Simulation summary

Formula	Symmetry	System	Theory	Result	measured
CoNi3Al4	P4/mmm	-	PBEsol	lattice constant a 2.840 Å; lattice constant c 11.52 Å	-
Al2CuIr	Pmmm, no. 47	Si substitutional on Al (Si_Al), doped with 25% silicon and biaxially strained by -3% in the (100) plane	PBE	lattice constant a 2.907 Å; lattice constant b 3.204 Å; lattice constant c 5.851 Å; mean distance from the doped site to its 14 nearest neighbours 2.774 Å; change in volume per atom 1.431 %	-
Fe2CaPAs	I4mm, no. 107	-	PBE	lattice constant a 3.898 Å; lattice constant c 10.23 Å; density 5.506 g/cm³; mean distance to the nearest neighbour 2.397 Å; shortest distance between two atoms 2.192 Å	-
MoW2TaN4	P-3m1, no. 164	Nb substitutional on Ta (Nb_Ta), 1 out of 4	r2SCAN	lattice constant a 2.858 Å; lattice constant c 11.59 Å; mean distance from the doped site to its 6 nearest neighbours 2.229 Å; change in volume per atom -0.012 %	-
ordered RuGe0.5Si0.5	P21, no. 4	-	PBE	lattice constant a 4.807 Å; lattice constant b 4.816 Å; lattice constant c 4.824 Å; density 9.006 g/cm³; mean distance to the nearest neighbour 2.432 Å; β of the conventional cell 90.97 °	-
LaSbTe	Cmme, no. 67	Pb substitutional on Sb (Pb_Sb), +0.8% biaxial strain in the (110) plane (indexed on the ordered cell), 1 in 8	PBE	lattice constant a 6.271 Å; lattice constant b 6.306 Å; lattice constant c 9.719 Å; mean distance from the doped site to its 8 nearest neighbours 3.361 Å; change in volume per atom 0.465 %	-
ordered In0.5Al0.5S0.5Se0.5	P3m1, no. 156	-	PBE+D3(BJ)	lattice constant a 3.783 Å; lattice constant c 16.17 Å; density 4.191 g/cm³; mean distance to the nearest neighbour 2.493 Å; mean distance from Al to its 4 nearest neighbours 2.478 Å	-
CuGaS2	Cm	Cl substituting for S (next to 3 Cu and 1 Ga), under -1% of biaxial strain in the (10-10) plane, 1 in 16	PBE	lattice constant a 6.733 Å; lattice constant b 3.762 Å; lattice constant c 6.166 Å; mean distance from the doped site to its 4 nearest neighbours 2.483 Å; change in volume per atom 1.322 %	-
ordered Hg0.5Zn0.5O	P3m1, no. 156	-	PBE	lattice constant a 3.404 Å; lattice constant c 5.954 Å; density 8.284 g/cm³; mean distance to the nearest neighbour 2.042 Å; shortest distance between two atoms 1.936 Å	-
ordered Ge0.125Si0.875	Pm, no. 6	Ga substitutional on Ge (Ga_Ge) (site 2 of 2), 1 out of 4	PBEsol	lattice constant a 7.742 Å; lattice constant b 3.838 Å; lattice constant c 10.97 Å; change in volume per atom 0.088 %	-
CoTiSi	Pnma, no. 62	-	PBE	lattice constant a 6.120 Å; lattice constant b 3.712 Å; lattice constant c 6.903 Å; density 5.713 g/cm³; mean distance to the nearest neighbour 2.397 Å; shortest distance between two atoms 2.287 Å	a = 6.1 Å (powder, Guinier X-ray diffraction, on the paper's own axes)
hexagonal Pd2Si	-	Al substitutional on Si (Al_Si) (site 2 of 2), 11.1% Al doping	PBEsol	lattice constant a 6.489 Å; lattice constant c 3.444 Å; mean distance from the doped site to its 9 nearest neighbours 2.506 Å; change in volume per atom 0.503 %	-
BaLi4Se2I2	P4/mmm, no. 123	-	PBE	lattice constant a 4.861 Å; lattice constant c 11.68 Å	-
Ti4C3N	R-3m, no. 166	-	PBEsol	lattice constant a 3.021 Å; lattice constant c 29.58 Å	-
MoHfN2	P-6m2, no. 187	-	PBE	lattice constant a 3.005 Å; lattice constant c 5.582 Å	-
AlGa5As6	R3, no. 146	O substitutional on As (O_As) (site 4 of 4), 1 out of 12	PBEsol	lattice constant a 6.882 Å; lattice constant c 19.35 Å; mean distance from the doped site to its 4 nearest neighbours 2.204 Å; change in volume per atom -3.530 %	-